First-principles data

| Compound | Symmetry | System | Method | Bulk modulus [GPa] | measured |
|---|---|---|---|---|---|
| Ag | Fm-3m | - | DFT (r2SCAN) | 103 | bulk modulus = 100 GPa (fcc, commercial purity) |
| CdAg | Pm3̄m | - | LAK | 60 | - |
| hexagonal NbB₂ | - | - | PET-OMAD-S (machine-learned potential) | 253 | - |
| WC-type MoP | - | at a pressure of 8 GPa | DFT-PBEsol | 272 | MoP (WC-type hexagonal, P-6m2): bulk modulus = 213 GPa (powder, 300 K, high-pressure synchrotron XRD) |
| tetragonal BaWO₄ | - | - | DFT-PBEsol | 63 | bulk modulus = 57 GPa (scheelite, powder x-ray diffraction under pressure) |
| TiAlN₂ | I4̄2d | - | DFT-PBEsol | 202 | - |
| PtS | P4₂/mmc | under biaxial strain of -2% in the (001) plane | DFT-PBEsol | 160 | - |
| cubic BP | - | - | DFT-PBEsol | 169 | bulk modulus = 172 GPa |